crystal  symmetry  system  functional  remark  top optical phonon [cm⁻¹]  measured
orthorhombic gallium orthophosphate  C2221  -  PBEsol  without LO-TO splitting  1151  -
orthorhombic Mg2IrCuN2  Pmmm  -  r2SCAN  without LO-TO splitting  1064  -
tetragonal Nb3RuMo4  P4/mmm  -  PBEsol  without LO-TO splitting  254  -
cubic ZrNbF6  Fm-3m  on the lattice of TiNbF6  SevenNet-l3i5 (machine-learned potential)  without LO-TO splitting  734  -
CoCu5  P4/mmm  +0.75% uniaxial strain along [001]  PET-OMat-S (machine-learned potential)  without LO-TO splitting  251  -
hexagonal ordered Cs0.5Rb0.5YO2  P-6m2  -  PBEsol  without LO-TO splitting  494  -
monoclinic Mg2ZnC3N6  C2/m  at 8 GPa  r2SCAN  without LO-TO splitting  2172  -
monoclinic Ba2CaTaO6  C2/m  -  MACE-MPA-0 (machine-learned potential)  without LO-TO splitting  713  -
rhombohedral Ca2LaAl9  R-3m  -  PBEsol  without LO-TO splitting  370  -
trigonal MgLaCo2P2  P-3m1  -  r2SCAN  without LO-TO splitting  401  -
L12 titanium trialuminide  -  -  MEAM (force field)  without LO-TO splitting  373  -
rhombohedral In5P2AsBi2  R3m  -  r2SCAN  without LO-TO splitting  311  -
rhombohedral cesium hexabromotungstate(V)  R-3m  +1.5% biaxial strain in the (0001) plane  PBEsol  without LO-TO splitting  228  -
tetragonal TbRu2B2  I4/mmm  -1.5% uniaxial strain along [110]  HSE06  without LO-TO splitting  596  -
Mo2Ru3Ni  P-6m2  -  PET-OMat-S (machine-learned potential)  without LO-TO splitting  237  -
monoclinic ordered BaLaAgSe0.5S2.5  Cm  -  PBEsol  without LO-TO splitting  299  -
orthorhombic ordered Ge0.5Sn0.5  Pmna  -  r2SCAN  without LO-TO splitting  264  -
tetragonal CaRuSn  P4/nmm  -  HSE12s  without LO-TO splitting  236  -
tetragonal Sc2HfCu  P4/mmm  -  MACE-MPA-0 (machine-learned potential)  without LO-TO splitting  171  -
orthorhombic RbNa2P  Pmmn  on the lattice of CsNa2P  PET-OMAD-S (machine-learned potential)  without LO-TO splitting  217  -
tetragonal ScRhNi2  P4/mmm  on the lattice of ScRhPt2  PBEsol  without LO-TO splitting  199  -
hexagonal Nb2ZnC  P63/mmc  +2% biaxial strain in the (10-10) plane  r2SCAN  without LO-TO splitting  658  -
tetragonal ordered In0.8Al0.2As  I-4m2  on the lattice of In4AlP5  PBEsol  without LO-TO splitting  380  -
monoclinic Rb2GeCl2Br4  C2/m  -  r2SCAN  without LO-TO splitting  288  -
Mg2Hf4CN  P-3m1  -  MACE-MPA-0 (machine-learned potential)  without LO-TO splitting  450  -
Cu2Al2SeSTe2  C2  -  PBEsol  without LO-TO splitting  380  -
chalcopyrite copper indium sulfide  -  -3% biaxial strain in the (100) plane, other dimensions held  PET-MAD-S 1.6 (machine-learned potential)  without LO-TO splitting  347  unstrained CuInS2 (I-42d): highest zone-centre phonon 328 cm⁻¹ (infrared spectroscopy)
γ-cesium lead triiodide  -  +0.5% biaxial strain in the (001) plane  MACE-MPA-0 (machine-learned potential)  without LO-TO splitting  123  -
cubic lithium sulphide  -  -  PBEsol  without LO-TO splitting  385  highest zone-centre phonon 373 cm⁻¹ (powder, Raman spectroscopy)
orthorhombic LaLuAg2Cu2Zn6  Imm2  -0.8% biaxial strain in the (010) plane  PBEsol  without LO-TO splitting  250  -
tetragonal YPt4CuGa2  P4/mmm  -  PBEsol  without LO-TO splitting  237  -
tetragonal ordered Ta0.5Nb0.5Mo3  P4/mmm  -  r2SCAN  without LO-TO splitting  260  -